Calculated properties

TiSi2O6 (C2) (at 5 GPa) was studied in DFT (PBE), where its cell volume per atom equals 13.0 Å3/atom.

Within PBE+D3(BJ), MoS4W (R3m, no. 160) ((0001)-plane biaxial strain: -2.4%) is found to have an a-axis lattice constant of 3.079 angstrom, a c-axis lattice parameter of 36.53 angstrom, a crystal density of 6.777 g/cm³, an average nearest-neighbor distance of 2.388 angstrom, a minimum first-shell coordination distance d_min of S of 2.384 angstrom and a longest S–neighbour distance in the first coordination sphere of 2.393 angstrom.

Cd2O6SiZr (Fm-3m, no. 225) was studied in DFT-LDA (remark: doubtful), where its electronic DOS in a window of about ±0.2 eV centered on the Fermi energy equals 0.021 states/eV per atom.

Within PBE+U, Mn6O13Sr2 (C2/m, no. 12) is found to have an E_form of -2.17 eV/atom.

AlInZr2N4 (Cmmm) was studied in PET-OMat-S (machine-learned potential) (remark: without LO-TO splitting), where its maximum zone-center phonon frequency (no LO-TO splitting) equals 534 cm⁻¹.

Within PET-OMat-S (machine-learned potential), FeReS4 (P2/m) is found to have a cell volume per atom of 15.0 Å3/atom.

BiGeSbTe4 (I-4m2, no. 119) was studied in PET-OMAD-S (machine-learned potential), where its wavenumber of the lowest-lying optical phonon at the Brillouin zone centre (negative if imaginary) equals -91.66 cm⁻¹.

Within DFT (PBE), In2O3 (Pbcn, no. 60) ((100)-plane biaxial strain: -1.5%) is found to have an a-axis lattice constant of 8.225 angstrom, a lattice parameter b of 5.509 angstrom, a c-axis lattice parameter of 5.600 angstrom, a crystal density of 7.268 g/cm³, an average nearest-neighbor distance of 2.151 angstrom and a minimum first-shell coordination distance d_min of In of 2.146 angstrom. Experiment gives In2O3 (Pbcn) a = 7.929, b = 5.482, c = 5.59 Å (powder, on the paper's own axes). Experiment gives unstrained In2O3 (bcc, Ia-3) a density of 7.18 g/cm³.

HfO8Sn3 (Pmmm, no. 47) was studied in DFT (PBEsol), where its a-axis lattice constant equals 3.545 angstrom, its lattice parameter b equals 5.075 angstrom, its c-axis lattice parameter equals 7.266 angstrom, its crystal density equals 8.418 g/cm³ and its average nearest-neighbor distance equals 2.183 angstrom.

C4MoW3 (Amm2, no. 38) ([100] axis strained uniaxially by +2.25%) was studied in RPBE, where its calculated Eg equals 0.00 eV.

Within DFT (r2SCAN), Ba2O6PbW (I4/m, no. 87) is found to have a direction-averaged hole mass mh (harmonic mean) of 0.406 m0.

Within PET-OMat-S (machine-learned potential), Co8Mo3Ti (P-4m2, no. 115) ((001)-plane biaxial strain: +2%) is found to have a cell volume per atom of 12.3 Å3/atom.

α-O3W (P4/nmm, no. 129) was studied in PBE0@PBE (remark: doubtful: the k-mesh, or the interpolation on it, may be too coarse), where its calculated direct band gap equals 2.805 eV. As measured, O3W (P21/c) has a smallest direct gap of 3.5 eV (direct optical gap, photoelectrochemical).

Co2Ge4PdRu (Pm, no. 6) was studied in DFT (PBE), where its electronic DOS in a window of about ±0.2 eV centered on the Fermi energy equals 0.403 states/eV per atom, its spin polarisation of the electronic states near the Fermi level equals -15.72 % and its largest single-site spin moment (m_max) equals 0.640 μ_B.

GeHf2O8Si (I-4, no. 82) was studied in DFT (PBE) (remark: doubtful), where its direction-averaged hole mass mh (harmonic mean) equals 1.500 m0.

Within DFT (PBEsol), AsBInN (R3m, no. 160) (remark: without LO-TO splitting) is found to have a maximum zone-center phonon frequency (no LO-TO splitting) of 942 cm⁻¹.

Within DFT (PBEsol), MoW (R-3m, no. 166) (P = 6 GPa) is found to have a cell volume per atom of 15.6 Å3/atom.

GeSi3 (Pmma, no. 51) was studied in HSEsol, where its calculated direct band gap equals 1.122 eV.

AsB4P2Sb (R3m, no. 160) was studied in PW91 (remark: doubtful: it includes the strain energy of another functional's geometry), where its E_form equals -0.03 eV/atom.

Within DFT-LDA, FeMn2Pd9 (P4/mmm, no. 123) (using the Mn2FeNi9 cell parameters) is found to have a total magnetic moment per atom of 0.94 μB/atom.

Within PBE+U, Ni6O8Zn (P-1, no. 2) is found to have an E_form of -0.90 eV/atom.

Cs2Se (P6_3/mmc, no. 194) (P = 0.5 GPa) was studied in HSE06@PBE, where its calculated Eg equals 2.82 eV.

Al2Cu2Se3Te (C2, no. 5) was studied in DFT (PBEsol), where its electron effective mass equals 0.11 m0.

Within optB88-vdW, Ge2Sn (I4/mmm, no. 139) is found to have a cell volume per atom of 24.2 Å3/atom.